First-principles data

* RhGe in Pnma: r2SCAN+D3 ΔEf -0.6 eV per atom [expt.: formation enthalpy = -110 kJ/mol (by direct synthesis calorimetry)]
* hexagonal YSi2: revPBE ΔEf -0.5 eV per atom
* c-BN: RPBE ΔEf -1.0 eV per atom [expt.: formation enthalpy = -266.9 kJ/mol (powder, 298.15 K, fluorine bomb calorimetry)]
* YGa in Cmcm: BEEF-vdW, with its ensemble's spread ΔEf -0.6 eV per atom [expt.: formation enthalpy = -140 kJ/mol, or -0.74 eV/atom (powder, high-temperature direct synthesis calorimetry)]
* pyrochlore Yb2Ti2O7: r2SCANh ΔEf -3.5 eV per atom
* monoclinic Pb2O3 in P21/c: PBE ΔEf -0.9 eV per atom [expt.: formation enthalpy = -491.7 kJ/mol (298 K)]
* tetragonal PdSe in P42/mbc: r2SCANh ΔEf -0.5 eV per atom
* zinc-blende HgSe in F-43m: vdW-DF-cx ΔEf -0.1 eV per atom [expt.: formation enthalpy = -58.6 kJ/mol (sphalerite)]
* orthorhombic In4Te3 in Pnnm: r2SCAN+D4 ΔEf -0.4 eV per atom [expt.: formation enthalpy = -235.5 kJ/mol (powder, 298.15 K, bomb calorimetry of the reaction with Te to InTe)]
* V2AlC MAX phase: HSE06 ΔEf -0.6 eV per atom [expt.: formation enthalpy = -188 kJ/mol, or -0.488 eV per atom (give or take 0.037, at 298 K, from a reaction's equilibrium temperature)]
* CsCl-type ScPd: optB86b-vdW ΔEf -0.9 eV per atom [expt.: formation enthalpy = -179 kJ/mol]
* HgIn2Se4 in I-4: HSEsol ΔEf -0.6 eV per atom